First-principles data

## rhombohedral perovskite LaNiO3, (0001) biaxial strain, ε = +1.5%
r2SCAN meta-GGA results
density of electronic states g(E) within roughly 0.2 eV on either side of the Fermi level: 0.317 states/eV per atom
energy difference ΔE with respect to the unstrained lattice: 4.972 meV per atom
direction-averaged in-plane stress σip (positive for tension): 4.670 GPa

## tetragonal Ir2PtNi [#119]
WC results
remark: doubtful: the average over energy may be far from the value at the Fermi level itself, and can even change the other way
density of electronic states g(E) within roughly 0.2 eV on either side of the Fermi level: 1.173 states/eV per atom

## monoclinic Si3Se4 [#12], at the lattice parameters of Ge3Se4
DFT-LDA results
density of electronic states g(E) within roughly 0.2 eV on either side of the Fermi level: 0.328 states/eV per atom

## cubic RuNi3 [#221], at the lattice parameters of RuPd3
r2SCAN meta-GGA results
density of electronic states g(E) within roughly 0.2 eV on either side of the Fermi level: 0.850 states/eV per atom
average Fermi velocity: 2.743 10⁵ m/s
spin polarisation near the Fermi level: -69.00 %
VRH shear modulus G: 43.93 GPa
Young's modulus (Voigt–Reuss–Hill average): 105.8 GPa
c11: 109.0 GPa

## Sc2Mn2Ga2C [C2/m], at 20 GPa
r2SCAN meta-GGA results
density of electronic states g(E) within roughly 0.2 eV on either side of the Fermi level: 0.416 states/eV per atom

## Heusler TiFe2Ga
r2SCAN meta-GGA results
remark: doubtful
density of electronic states g(E) within roughly 0.2 eV on either side of the Fermi level: 1.156 states/eV per atom
average Fermi velocity: 2.050 10⁵ m/s
spin polarisation near the Fermi level: -59.72 %
largest local spin magnetic moment μ_spin: 2.499 μ_B

## cubic LiMnAu2 [#225]
DFT (PBEsol) results
density of electronic states g(E) within roughly 0.2 eV on either side of the Fermi level: 0.461 states/eV per atom
average Fermi velocity: 7.498 10⁵ m/s
spin polarisation near the Fermi level: -33.11 %
largest local spin magnetic moment μ_spin: 3.810 μ_B

## orthorhombic AlNb3 [#71], at the lattice parameters of AlW3
DFT-LDA results
density of electronic states g(E) within roughly 0.2 eV on either side of the Fermi level: 1.010 states/eV per atom
average Fermi velocity: 3.426 10⁵ m/s

## cubic LaN [#225], at the lattice parameters of ThN
AM05 results
density of electronic states g(E) within roughly 0.2 eV on either side of the Fermi level: 0.192 states/eV per atom
average Fermi velocity: 3.688 10⁵ m/s

## Y6FeBi2 [P-62m], on the lattice of Y6FeSb2
HSE12 results
density of electronic states g(E) within roughly 0.2 eV on either side of the Fermi level: 0.471 states/eV per atom
spin polarisation near the Fermi level: 60.26 %
largest local spin magnetic moment μ_spin: 2.968 μ_B

## orthorhombic CaCu3O4 [#65], uniaxially strained by -0.5% along [010]
WC results
density of electronic states g(E) within roughly 0.2 eV on either side of the Fermi level: 0.374 states/eV per atom
largest local spin magnetic moment μ_spin: 0.000 μ_B

## monoclinic Ca5Pt4 [#12], (001) biaxial strain, ε = +2.25%
r2SCAN-L results
remark: doubtful: the k-mesh, or the interpolation on it, may be too coarse
density of electronic states g(E) within roughly 0.2 eV on either side of the Fermi level: 0.283 states/eV per atom

## tetragonal CuCdGe2As4 [#82]
MS1 results
remark: doubtful: the average over energy may be far from the value at the Fermi level itself, and can even change the other way
density of electronic states g(E) within roughly 0.2 eV on either side of the Fermi level: 0.460 states/eV per atom

## MnNi7 [I4/mmm]
OFR2 results
density of electronic states g(E) within roughly 0.2 eV on either side of the Fermi level: 1.026 states/eV per atom
spin polarisation near the Fermi level: -59.93 %
largest local spin magnetic moment μ_spin: 3.340 μ_B

## monoclinic La2Ru2CPb2 [#12], at 0.5 GPa
r2SCAN meta-GGA results
density of electronic states g(E) within roughly 0.2 eV on either side of the Fermi level: 0.515 states/eV per atom

## orthorhombic MoRu3Ni2 [#38], uniaxially strained by -2% along [100]
DFT (PBEsol) results
density of electronic states g(E) within roughly 0.2 eV on either side of the Fermi level: 1.010 states/eV per atom
energy difference ΔE with respect to the unstrained lattice: 7.242 meV per atom
uniaxial stress σ (positive in tension): -8.788 GPa

## BaRhIrSn2 [I-4m2], +2.4% biaxial strain in the (100) plane
optB88-vdW results
density of electronic states g(E) within roughly 0.2 eV on either side of the Fermi level: 0.418 states/eV per atom

## Co3B2 [Imma]
DFT (PBEsol) results
density of electronic states g(E) within roughly 0.2 eV on either side of the Fermi level: 0.760 states/eV per atom
spin polarisation near the Fermi level: -0.69 %
largest local spin magnetic moment μ_spin: 0.179 μ_B

## tetragonal NiCo3 [#129]
WC results
density of electronic states g(E) within roughly 0.2 eV on either side of the Fermi level: 1.096 states/eV per atom
spin polarisation near the Fermi level: -71.22 %
largest local spin magnetic moment μ_spin: 1.668 μ_B

## cubic Co2FeAl [#225]
DFT-LDA results
density of electronic states g(E) within roughly 0.2 eV on either side of the Fermi level: 0.397 states/eV per atom
average Fermi velocity: 4.612 10⁵ m/s
spin polarisation near the Fermi level: 13.07 %
largest local spin magnetic moment μ_spin: 2.615 μ_B
observed: CoFe0.5Al0.5 (Pm-3m): ordered moment 2.68 μB (film, 10 nm, for Fe, 300 K, XMCD sum rules)

## tetragonal Cr3Mn4 [#139]
DFT (PBEsol) results
density of electronic states g(E) within roughly 0.2 eV on either side of the Fermi level: 1.330 states/eV per atom

## tetragonal Fe7Pb [#139]
WC results
density of electronic states g(E) within roughly 0.2 eV on either side of the Fermi level: 0.833 states/eV per atom
spin polarisation near the Fermi level: -12.55 %
largest local spin magnetic moment μ_spin: 2.492 μ_B

## tetragonal CSi7 [#115]
GFN1-xTB (tight binding) results
density of electronic states g(E) within roughly 0.2 eV on either side of the Fermi level: 0.041 states/eV per atom

## orthorhombic VGa [#63]
r2SCAN meta-GGA results
density of electronic states g(E) within roughly 0.2 eV on either side of the Fermi level: 0.499 states/eV per atom
average Fermi velocity: 3.326 10⁵ m/s